(10-10)-oriented TiZr2N3 surface in P-3m1, 8.2 Å thick film by GGA-PBEsol => workfunction 3.67 eV
(0001)-oriented Zr3C2 surface in R-3c, 8.0 Å thick film by GGA-PBE => workfunction 4.42 eV
(0001)-oriented Pb2Mo surface in P6_222, 7.6 Å thick film by DFT-LDA => workfunction 4.02 eV
(001)-oriented alpha-VSr2O4 surface, 6.3 Å thick film by r²SCAN => workfunction 1.95 eV
cuprostibite (dicopper antimonide), (100) facet, 4.0 Å thick film by vdW-DF2 => workfunction 4.85 eV
(100)-oriented Zr6CN5 surface in C2/m, 4.9 Å thick film by optB86b-vdW => workfunction 3.18 eV
(100)-oriented IrNiSi2 surface in Pmn2_1, 6.9 Å thick film by r2SCAN+rVV10 => workfunction 5.01 eV
(010)-oriented WZrSi surface in Ima2, 9.4 Å thick film by GGA-PBEsol => workfunction 3.48 eV
titanium monoselenide (TiSe) in Pnma, (001) facet, 6.2 Å thick film by DFT-LDA => workfunction 4.17 eV
TiPdGe in P-62m, (10-10) surface, 9.5 Å film by vdW-DF-cx => workfunction 4.35 eV
(10-10)-oriented Pt2B surface in P6_3/mmc, 10.2 Å thick film by GGA-PBE (remark: doubtful: the cells may differ in a second way, such as a distortion that only some of them made, so their differences needn't come from the stated change) => workfunction 5.28 eV
AcH2 in Fm-3m, (111) surface, 10.1 Å film by r²SCAN => workfunction 2.32 eV
RbFe2Bi2 in I4/mmm, (101) surface, 3.5 Å film by GGA-PBEsol => workfunction 3.71 eV
CoFeTe2 in P-4m2, freestanding sheet, 3L by DFT-LDA (remark: doubtful) => workfunction 4.22 eV
Cd3In in R-3m, (10-10) surface, 5.8 Å film by r²SCAN => workfunction 4.01 eV
(11-20)-oriented NiCoAs2 surface in P-3m1, 7.2 Å thick film by GGA-PBE => workfunction 4.96 eV
palladium (Pd), (111) facet, 4.5 Å thick film by WC => workfunction 5.34 eV [experiment: work function = 5.55 eV ((111) face)]
(111)-oriented L12 Pd3La surface, 7.2 Å thick film by optB88-vdW => workfunction 3.83 eV
(100)-oriented NbTiO4 surface in Cmmm, 6.6 Å thick film by GGA-PBEsol => workfunction 4.72 eV
(110)-oriented NbTiGe4 surface in F222, 4.3 Å thick film by DFT-LDA => workfunction 4.61 eV
bismuth oxyselenide (Bi2O2Se) in I4/mmm, (100) facet, 5.8 Å thick film by r²SCAN => workfunction 4.37 eV
(001)-oriented SnAgAu2 surface in Cmcm, 9.9 Å thick film by DFT-LDA => workfunction 4.92 eV
TaCu in R-3m, (11-20) surface, 7.0 Å film by WC => workfunction 3.42 eV
(110)-oriented Al2CoMn surface in P4/mmm, 5.9 Å thick film by r²SCAN (remark: doubtful) => workfunction 4.72 eV
OsO2 in P42/mnm, (100) surface, 4.5 Å film by r2SCAN+rVV10 => workfunction 5.41 eV
(101)-oriented Ga4Ti2Y surface in I4/mmm, 8.3 Å thick film by r²SCAN => workfunction 4.46 eV
(0001)-oriented Ni9PtFe2 surface in P-3m1, 18.6 Å thick film by GGA-PBE => workfunction 5.06 eV
(001)-oriented CrB-type nickel monoboride surface, 5.9 Å thick film by GGA-PBE => workfunction 5.07 eV
(001)-oriented fcc nickel hydride surface, 7.4 Å thick film by WC => workfunction 4.94 eV
TiNbRu2 in P4/mmm, (110) surface, 8.6 Å film by GGA-PBE => workfunction 4.07 eV
calcium carbide (CaC2) in Cmcm, (001) facet, 7.1 Å thick film by GGA-PBE => workfunction 2.15 eV
B4C2TeSe, sheet by GGA-PBE (remark: doubtful) => workfunction 2.99 eV